Calculated properties

Crystal, Symmetry, System, Method, Result, experiment
AlRu8W3, R3m, -, r2SCAN, density of states within about 0.4 eV of the Fermi level 1.131 states/eV per atom, -
TiMoN2, P-6m2, +0.8% biaxial strain in the (0001) plane, PBEsol, volume 9.8 Å³ per atom, -
Hf2KLaO6, Amm2, at 2 GPa, PBE, calculated band gap 3.54 eV, -
Cd2SSe, R3m, +0.5% biaxial strain in the (0001) plane, vdW-DF, "hole mass (harmonic mean over directions) 0.245 m_e; energy relative to the unstrained cell 0.363 meV/atom; mean in-plane stress, positive in tension 0.372 GPa", -
FeMn3Si4, R3, -, LDA, density of states within about 0.2 eV of the Fermi level 0.987 states/eV per atom; spin polarisation near the Fermi level -9.23 %; largest spin moment on one atom 0.374 μB, -
A-type O3Sc2, -, -, BLYP, calculated smallest direct gap 3.887 eV, O3Sc2 (Ia-3): band gap 6.0 eV (approximate)
SnGeTe2, -, sheet, LDA, electron affinity 4.04 eV, -
CaHfMoO6, F-43m, -, PBE0@PBE, calculated band gap 3.78 eV, -
As2Fe, Pnnm, -, SevenNet-0 (machine-learned potential), volume 15.3 Å³ per atom, volume 15.19 Å³/atom (diffraction)
AuFe3, Pm-3m, -, r2SCAN, elastic constant C12 152.1 GPa; elastic constant C44 2.65 GPa; largest spin moment on one atom 3.014 μB; Poisson's ratio (Hill average) 0.485; longitudinal speed of sound in a polycrystal 3.869 km/s; transverse speed of sound in a polycrystal 0.653 km/s, -
N8Si3Zr3, R3, -4.5% biaxial strain in the (0001) plane, TPSS, hole mass (harmonic mean over directions) 2.044 m_e, -
PY, Fm-3m, -, PBEsol, volume 22.0 Å³ per atom, volume 22.57 Å³/atom (diffraction)
matlockite-type BrFSr, -, +5.4% shear strain between [001] and [110], PBE+D3+SOC, hole mass (harmonic mean over directions) 1.165 m_e, -
GeO4Ti, F-43m, -, LDA, energy of formation -2.54 eV per atom, -
Co4FeMnNi2, P3m1, -, PBEsol, volume 10.4 Å³ per atom, -
Ba2O6PbTi, Fm-3m, -, SevenNet-l3i5 (machine-learned potential), bulk modulus 137 GPa, -